Task: estimate the HSE result for monoclinic In31VTe16S32 in Cm.
Answer: calculated band gap 2.3 eV

Task: estimate the r²SCAN result for hexagonal Co3Pd in P63/mmc.
Answer: bulk modulus 204 GPa

Task: estimate the r2SCAN+rVV10 result for orthorhombic Ca2IrO5 in Pnma.
Answer: energy of formation -2.1 eV per atom

Q: What does the study of adsorption in HSE06 (starting from r2SCAN's structures) give for hexagonal LiNbO2(0001) in P63/mmc (remark: at this coverage)?
A: The adsorption energy of H by HSE06 is 1.28 eV.

Task: estimate the vdW-DF3-opt2 result for the (001) surface of TaTeS in P21/m.
Answer: work function 5.4 eV

Q: What does r2SCAN+rVV10 give for rhombohedral Sc3AlO6 in R-3?
A: The volume is 11 Å³ per atom.

Task: estimate the r2SCAN+rVV10 result for monoclinic PbHg2I6 in C2/m.
Answer: volume 42 Å³ per atom

Q: What does r2SCAN, against HSE06's band edges give for Sb on Se's site in Cu2InAlSeS3 in P1?
A: The defect's acceptor level, above the valence-band top is 1.26 eV and the defect's deepest level, from the nearer band edge is 0.61 eV.

Task: estimate the r²SCAN result for tetragonal Nb5C4N in I4/m.
Answer: calculated band gap 0.0 eV

Task: estimate the r2SCAN+U result for monoclinic KV4O9 in Pc.
Answer: bulk modulus 34 GPa

Task: estimate the r²SCAN result for monoclinic AlHf6N3(30-1) in P21/m.
Answer: work function 4.0 eV

Q: What does r²SCAN give for Hf4CN in I41md?
A: The volume is 16 Å³ per atom.

Task: estimate the r2SCAN+rVV10 result for the (110) surface of Mg3ZnSe4 in P-43m.
Answer: semilocal electron affinity 3.65 eV and semilocal ionisation energy 6.44 eV

Q: What does r²SCAN give for Pu5Ir3 in I4/mcm?
A: The volume is 22 Å³ per atom.
As measured, it has a volume of 21.39 Å³/atom (diffraction).

Q: What does evGW0 give for wurtzite-derived Zn3MoN4?
A: The calculated band gap is 3.5 eV.

Task: estimate the r²SCAN result for hexagonal Sc5Ge3N(10-12) in P63/mcm.
Answer: work function 3.9 eV